Formula & Symmetry & Case & Theory & Remark & Volume per atom [Å³/atom] & observed \\
\hline
orthorhombic As3 Bi1 Ga4 & Amm2 & - & vdW-DF-cx & - & 25.8 & - \\
hexagonal Ag1 C2 Sn1 Zr4 & P$\bar{6}$m2 & - & BEEF-vdW & - & 18.0 & - \\
orthorhombic Ge1 V5 & Cmmm & - & PBEsol & - & 13.0 & - \\
rhombohedral C4 Ta1 Ti4 V3 & R3m & - & HSE06 & - & 12.2 & - \\
monoclinic Ni1 O4 W1 & P2/c & +3% biaxial strain in the (100) plane & vdW-DF2 & not the ground state & 11.8 & unstrained Ni1 O4 W1 (P2/c): volume 10.65 Å³/atom (diffraction) \\
tetragonal Mg1 Rh2 Si1 & P4/mmm & - & MACE-MPA-0 (machine-learned potential) & - & 13.8 & - \\
rhombohedral Bi1 O6 Sb1 Sr2 & R$\bar{3}$ & - & PBEsol & - & 14.7 & - \\
rhombohedral Pd3 Se5 Sn1 & R3 & - & SOGGA & - & 19.3 & - \\
Th2NPO & P3m1 & - & LDA & - & 18.6 & - \\
cubic C4 Ge1 Si3 & P$\bar{4}$3m & - & r2SCAN & - & 10.7 & - \\
rhombohedral Fe1 W3 & R$\bar{3}$m & - & PET-OMat-S (machine-learned potential) & - & 14.8 & - \\
orthorhombic Al2 Ga2 P3 Sb1 & Amm2 & - & PET-MAD-S 1.6 (machine-learned potential) & - & 22.4 & - \\
tetragonal Ba1 Pt1 Si1 Sn2 & I4mm & - & r2SCAN & - & 24.4 & - \\
Hg2Zn3S2Te3 & Imm2 & -2% uniaxial strain along [100] & Stillinger-Weber (force field) & - & 26.6 & - \\
tetragonal La1 Mg4 Zn3 & P4/mmm & - & HSE06 & - & 23.0 & - \\
ZrTiTe4 & P2/m & - & HSE06+D3(BJ) & - & 26.1 & - \\